DFT results

* MgZnSe2 in Pmn21: PET-OMat-S+D3(BJ) (machine-learned potential) volume 24.4 Å³ per atom
* K2PtF4Cl2 in I4/mmm: PET-MAD-S 1.6 (machine-learned potential) volume 19.0 Å³ per atom
* C40 VSi2: DFT (r2SCAN) volume 12.5 Å³ per atom [experiment: volume = 12.82 Å³/atom (diffraction)]
* LaMgNi2Ga2 in P-3m1, at 3 GPa: BLYP volume 18.5 Å³ per atom
* SrNi2As2 in I4/mmm: DFT-PBEsol volume 17.1 Å³ per atom
* AgSb in Fm-3m: LAK volume 26.1 Å³ per atom
* YAlO2S in P4mm: r2SCAN+rVV10 volume 14.5 Å³ per atom
* CsLiH2 in R3m: PBEsol+D4 volume 17.7 Å³ per atom
* Ta3NbW2C3 in P3m1: DFT-PBEsol volume 13.2 Å³ per atom
* Fr5CuO2Te in P4/mmm: LDA+U volume 36.3 Å³ per atom
* NiCuIn4 in P4/mmm, at 3 GPa: TM volume 19.0 Å³ per atom
* MgLa2Y in I-4m2: PET-MAD-S 1.6 (machine-learned potential) volume 31.9 Å³ per atom
* CaAsS3 in R-3: r2SCAN+D3(BJ) volume 24.7 Å³ per atom
* ZrHf2C2 in Immm: r2SCAN+D3(BJ) volume 15.1 Å³ per atom
* Sc3HfSb2C2 in P3m1: DFT (r2SCAN) volume 17.8 Å³ per atom
* AlN in F-43m, +1% biaxial strain in the (001) plane: SCAN volume 10.5 Å³ per atom [experiment: unstrained AlN (P63mc): volume = 10.43 Å³/atom (diffraction)]
* CrCo2GaC in P4/mmm: hybrid DFT (HSE06) (remark: doubtful) volume 11.5 Å³ per atom
* CaMgZn in I4mm: PET-OMat-S (machine-learned potential) volume 24.5 Å³ per atom
* NbZr3N4 in Pmmm: PET-MAD-S 1.6 (machine-learned potential) volume 11.9 Å³ per atom
* Ac2NOBr in I-4m2: DFT-PBEsol volume 24.2 Å³ per atom
* Hf2ZrS2Te2Se2 in C2/m: rVV10 volume 26.8 Å³ per atom
* SnGe2Pb2 in Cm: PET-MAD-S 1.6 (machine-learned potential) volume 32.3 Å³ per atom
* SrTl in Pm-3m: DFT (r2SCAN) volume 33.7 Å³ per atom [experiment: volume = 32.92 Å³/atom (diffraction)]
* 2H-SnS2 in P-3m1, -1.5% biaxial strain in the (0001) plane: r2SCAN+D3(BJ) volume 22.5 Å³ per atom